Calculated properties

- cubic lanthanum dihydride: HSE formation energy -0.74 eV per atom; vs expt.: formation enthalpy -208 kJ/mol (298 K)
- rhombohedral Mo2Cr3Fe [No. 166], +1.5% uniaxial strain along [11-20]: HSE lowest optical phonon at the zone centre (negative if imaginary) 93.22 cm⁻¹
- tetragonal SrRu2SiP [No. 107]: PET-OMat-S (machine-learned potential) lowest optical phonon at the zone centre (negative if imaginary) 116.8 cm⁻¹
- triclinic Ba4Y3BiO10 [No. 1]: GGA-PBEsol static dielectric constant 14.0
- monoclinic ordered RaMg2Se1.5S1.5 [No. 5]: revM06 theoretical band gap 4.26 eV
- inverse Heusler Mn2CoSi: LDA (remark: doubtful: it includes the strain energy of another functional's geometry) formation energy -0.32 eV per atom
- triclinic copper tungstate: HSE (remark: not the ground state) lowest optical phonon at the zone centre (negative if imaginary) 91.25 cm⁻¹
- half-Heusler HfPtGe, +2.4% biaxial strain in the (111) plane, other dimensions held: HSE theoretical smallest direct gap 1.474 eV
- orthorhombic SrHfO3 (strontium hafnate) [No. 63], +3% biaxial strain in the (001) plane: r²SCAN-L energy relative to the unstrained cell 20.33 meV/atom, mean in-plane stress, positive in tension 8.210 GPa
- monoclinic ordered Cs0.2Rb0.4K0.4H [No. 12]: LDA formation energy -0.16 eV per atom
- orthorhombic FeSn2 (iron distannide) [No. 69]: GGA-PBEsol volume 18.1 Å³ per atom; vs expt.: FeSn2 (I4/mcm): volume 18.92 Å³/atom (295 K, diffraction)
- monoclinic arsenic triselenide [No. 14], -1% uniaxial strain along [001]: MACE-MPA-0+D3(BJ) (machine-learned potential) (remark: doubtful: it relaxed to a cell whose proportions differ from the given one's by over 8%) volume 25.6 Å³ per atom; vs expt.: unstrained As2Se3 (P21/c): volume 25.93 Å³/atom (diffraction)